Simulation summary

HfSi₄Ti₂Zr in Pm, under uniaxial strain of -1.5% in the [001] direction | DFT-PBE | average volume per atom 16 Å3/atom
AuIn₄ in C2/m | DFT-PBEsol | average volume per atom 24 Å3/atom
tetragonal zirconia, under uniaxial strain of +1.6% in the [100] direction | DFT-PBEsol | average volume per atom 11 Å3/atom [expt.: unstrained ZrO2 (P42/nmc): volume 11.13 Å³/atom (diffraction)]
ordered Mg₀.₇₅Cd₀.₂₅O in Pm-3m, -1% equibiaxial strain in (001) | DFT (r2SCAN) | average volume per atom 10 Å3/atom
PbSc2B2O7 in R32 | r2SCAN+rVV10 | average volume per atom 17 Å3/atom
MgZr₃ in Pm-3n | DFT-PBEsol | average volume per atom 22 Å3/atom
alpha-quartz silica | SevenNet-l3i5 (machine-learned potential) | average volume per atom 13 Å3/atom [expt.: volume 12.58 Å³/atom (298 K, diffraction)]
CPbSeSn in R3m | rev-vdW-DF2 | average volume per atom 26 Å3/atom
ordered Mg₀.₅Zn₀.₅O in R-3m, +1% equibiaxial strain in (0001) | CHGNet 0.3.0 (machine-learned potential) | average volume per atom 10 Å3/atom
BaCaO₆Ti₂ in P4mm, -1.5% equibiaxial strain in (001) | DFT-PBE | average volume per atom 13 Å3/atom
Ag₃Co in P-6m2, +1% equibiaxial strain in (0001) | DFT-PBE | average volume per atom 16 Å3/atom
Co₃Cr₂O₈ in Cmce | PBE+U | average volume per atom 11 Å3/atom